First-principles data

Compound & Space group & System & Theory & Remark & Result & measured \\
\hline
monoclinic intermetallic Fe$_{2}$Mn & C2/m, #12 & - & PBEsol & - & electronic DOS in a window of about ±0.4 eV centered on the Fermi energy 1.161 states/eV per atom; G$_{Hill}$ 161.7 GPa; polycrystalline Young's modulus (Hill) 394.0 GPa; largest local spin magnetic moment μ$_{spin}$ 1.423 μB; Poisson's ratio (Voigt–Reuss–Hill average) 0.218; longitudinal wave speed c$_{L}$ in a polycrystal 7.096 km/s & - \\
TiMo15 & Pm-3m & - & MS-PBEl & doubtful & electronic DOS in a window of about ±0.4 eV centered on the Fermi energy 0.511 states/eV per atom & - \\
orthorhombic intermetallic Fe$_{5}$Ni$_{6}$Al & Immm, #71 & - & HSE06 & - & electronic DOS in a window of about ±0.4 eV centered on the Fermi energy 0.281 states/eV per atom; degree of spin polarisation around E$_{F}$ -24.84 %; largest local spin magnetic moment μ$_{spin}$ 3.344 μB & - \\
cubic Cl3 Fe1 Rb1 & Pm-3m & -0.75% strain applied along the [001] axis & r2SCAN & doubtful: the cell isn't fully relaxed & electronic DOS in a window of about ±0.4 eV centered on the Fermi energy 0.339 states/eV per atom; largest local spin magnetic moment μ$_{spin}$ 3.519 μB; strain energy -40.38 meV per atom; uniaxial tensile stress (negative in compression) -0.345 GPa & unstrained Cl3 Fe1 Rb1 (P63/mmc): ordered moment = 2 μB (for Fe, 1.6 K, neutron powder diffraction) \\
tetragonal scandium cobalt carbide (ScCoC) & P4$_{2}$/mmc, #131 & NM calculation & LDA & - & electronic DOS in a window of about ±0.4 eV centered on the Fermi energy 0.674 states/eV per atom & - \\
orthorhombic intermetallic Mg$_{2}$Pt$_{4}$AlGa$_{3}$ & Fmm2, #42 & - & LDA & - & electronic DOS in a window of about ±0.4 eV centered on the Fermi energy 0.354 states/eV per atom & - \\
monoclinic nickel copper gold telluride (Ni$_{2}$CuAuTe$_{8}$) & C2/m, #12 & - & vdW-DF-C09 & - & electronic DOS in a window of about ±0.4 eV centered on the Fermi energy 0.557 states/eV per atom & - \\
monoclinic manganese ditelluride & C2/m, #12 & - & LDA & - & electronic DOS in a window of about ±0.4 eV centered on the Fermi energy 0.727 states/eV per atom; degree of spin polarisation around E$_{F}$ -11.87 %; largest local spin magnetic moment μ$_{spin}$ 3.131 μB & MnTe2 (pyrite, Pa-3): ordered moment = 5 μB (for Mn) \\
rhombohedral lead silicide (Pb$_{3}$Si$_{13}$) & R3m, #160 & - & vdW-DF & - & electronic DOS in a window of about ±0.4 eV centered on the Fermi energy 0.135 states/eV per atom & - \\
Ni4SiGe & Pmn21 & - & LDA & - & electronic DOS in a window of about ±0.4 eV centered on the Fermi energy 0.426 states/eV per atom & - \\
tetragonal tantalum ruthenium aluminum germanide (TaRu$_{2}$Al$_{2}$Ge) & I4/mmm, #139 & - & LDA & - & electronic DOS in a window of about ±0.4 eV centered on the Fermi energy 0.444 states/eV per atom & - \\
monoclinic ordered Ta$_{1.75}$Nb$_{0.25}$C & Pm, #6 & - & r2SCAN & - & electronic DOS in a window of about ±0.4 eV centered on the Fermi energy 0.235 states/eV per atom & - \\
orthorhombic ordered Ti$_{2}$Zn$_{0.5}$Cd$_{0.5}$ & Pmmn, #59 & - & PBEsol & - & electronic DOS in a window of about ±0.4 eV centered on the Fermi energy 0.855 states/eV per atom & - \\
Mn2CuAu3 & Cmmm & - & mTASK & - & electronic DOS in a window of about ±0.4 eV centered on the Fermi energy 0.299 states/eV per atom; largest local spin magnetic moment μ$_{spin}$ 4.430 μB & - \\
orthorhombic copper zinc tin sulphide & Ama2, #40 & under uniaxial strain of +2.4% in the [100] direction, other dimensions fixed & HSE06 & - & electronic DOS in a window of about ±0.4 eV centered on the Fermi energy 0.123 states/eV per atom & - \\
Sr4In3AuN4 & I4mm & -0.75% biaxial strain in the (001) plane & PBEsol & - & electronic DOS in a window of about ±0.4 eV centered on the Fermi energy 0.366 states/eV per atom; strain energy 1.014 meV per atom; ⟨σ$_{∥}$⟩ (tension positive) -1.049 GPa & - \\
cubic indium sulfide (In$_{3}$S$_{4}$) & Fd$\bar{3}$m, #227 & - & HSE12s & - & electronic DOS in a window of about ±0.4 eV centered on the Fermi energy 0.298 states/eV per atom & - \\
NiCo3Si8 & Cmmm & -2.4% biaxial strain in the (001) plane, other dimensions held & PBEsol & - & electronic DOS in a window of about ±0.4 eV centered on the Fermi energy 0.265 states/eV per atom; strain energy 21.34 meV per atom; ⟨σ$_{∥}$⟩ (tension positive) -11.90 GPa & - \\
Zr2Pt2Se5Te3 & P3m1 & -1.2% biaxial strain in the (0001) plane & rev-vdW-DF2 & - & electronic DOS in a window of about ±0.4 eV centered on the Fermi energy 0.334 states/eV per atom; strain energy 3.008 meV per atom; ⟨σ$_{∥}$⟩ (tension positive) -1.618 GPa & - \\
orthorhombic lithium ruthenate & Immm, #71 & - & LDA & - & electronic DOS in a window of about ±0.4 eV centered on the Fermi energy 0.547 states/eV per atom; degree of spin polarisation around E$_{F}$ -6.88 %; largest local spin magnetic moment μ$_{spin}$ 0.629 μB & - \\
triclinic HfTi$_{3}$CN$_{2}$ & P1, #1 & -2.4% uniaxial deformation along [100] & r2SCAN+rVV10 & - & electronic DOS in a window of about ±0.4 eV centered on the Fermi energy 0.324 states/eV per atom & - \\
cubic tantalum disulphide & Pa$\bar{3}$, #205 & - & LDA & - & electronic DOS in a window of about ±0.4 eV centered on the Fermi energy 0.821 states/eV per atom; total energy with respect to the P42/mnm structure 241.6 meV per atom & - \\
monoclinic gold tin antimonide (AuSn$_{2}$Sb$_{3}$) & Cm, #8 & - & LDA & - & electronic DOS in a window of about ±0.4 eV centered on the Fermi energy 0.265 states/eV per atom & - \\
orthorhombic intermetallic Pt$_{3}$CuZn$_{4}$ & Cmcm, #63 & - & PBEsol & - & electronic DOS in a window of about ±0.4 eV centered on the Fermi energy 0.256 states/eV per atom & - \\
Fe7InCN & P4/nmm & - & r2SCAN & - & electronic DOS in a window of about ±0.4 eV centered on the Fermi energy 0.697 states/eV per atom; degree of spin polarisation around E$_{F}$ -60.80 %; largest local spin magnetic moment μ$_{spin}$ 3.165 μB & - \\
IrNi3Au6Al2 & P3m1 & - & PBEsol & - & electronic DOS in a window of about ±0.4 eV centered on the Fermi energy 0.672 states/eV per atom & - \\
rhombohedral intermetallic TaTiAl$_{10}$ & R$\bar{3}$, #148 & - & LAK & - & electronic DOS in a window of about ±0.4 eV centered on the Fermi energy 0.406 states/eV per atom & - \\
orthorhombic hafnium zirconium chromium nitride (Hf$_{2}$Zr$_{2}$CrN$_{5}$) & Immm, #71 & AFM, alternating (110) planes & PBEsol & - & electronic DOS in a window of about ±0.4 eV centered on the Fermi energy 0.445 states/eV per atom; largest local spin magnetic moment μ$_{spin}$ 2.088 μB; energy relative to the FM-initialized state 228.7 meV per Cr atom & - \\
orthorhombic uranium ruthenium boride (URuB$_{4}$) & Cmmm, #65 & under uniaxial strain of +3% in the [001] direction, other dimensions fixed & rev-vdW-DF2 & - & electronic DOS in a window of about ±0.4 eV centered on the Fermi energy 1.036 states/eV per atom & - \\
orthorhombic intermetallic VPd$_{4}$Au$_{3}$ & Fmmm, #69 & under biaxial strain of -1% in the (001) plane & PBEsol & - & electronic DOS in a window of about ±0.4 eV centered on the Fermi energy 0.779 states/eV per atom; largest local spin magnetic moment μ$_{spin}$ 1.296 μB; ⟨σ$_{∥}$⟩ (tension positive) -1.913 GPa & - \\
monoclinic manganese iridium oxide (MnIrO$_{4}$) & P2$_{1}$, #4 & fixed MnCoO$_{4}$ cell & vdW-DF-cx & - & electronic DOS in a window of about ±0.4 eV centered on the Fermi energy 0.445 states/eV per atom; degree of spin polarisation around E$_{F}$ 30.46 %; largest local spin magnetic moment μ$_{spin}$ 2.667 μB & - \\
tetragonal intermetallic Hf$_{6}$VCrMn$_{8}$ & I4/mmm, #139 & - & r2SCAN & doubtful & electronic DOS in a window of about ±0.4 eV centered on the Fermi energy 0.928 states/eV per atom; degree of spin polarisation around E$_{F}$ -47.22 %; largest local spin magnetic moment μ$_{spin}$ 3.551 μB & - \\